DFT results

compound & symmetry & case & method & remark & calculated min. direct gap [eV] & experiment \\
\hline
CuAgSe & Cmcm & +1.8% shear strain between [001] and [100] & PBEsol0 & - & 1.303 & - \\
Pb3STe2 & I4/mmm & +2.4% uniaxial strain along [001] & GGA-PBE & doubtful: the gap is so narrow that the bands may be crossed or inverted & 0.158 & - \\
2H-GaSb & - & at 2 GPa & GW (G0W0 from PBE) & - & 0.628 & GaSb (P63mc): band gap = 0.84 eV (nanostructure, monochromated valence EELS onset) \\
anatase TiO$_{2}$ & I4$_{1}$/amd & - & SCAN & - & 2.901 & smallest direct gap = 3.5 eV (anatase) \\
HfZnF$_{6}$ & Fm$\bar{3}$m & -1.2% biaxial strain in the (110) plane & GGA-PBEsol & - & 6.609 & - \\
SnZnO$_{3}$ & R3c & -3.6% biaxial strain in the (0001) plane & rev-vdW-DF2 & - & 1.067 & unstrained SnZnO3 (R3c): band gap = 3.4 eV \\
ordered HgBr$_{0.5}$I$_{0.5}$ & I4mm & +3% biaxial strain in the (110) plane, other dimensions held & LDA & - & 1.946 & - \\
NbOCl$_{3}$ & P$\bar{4}$2$_{1}$m & - & GLLB-SC & - & 4.890 & - \\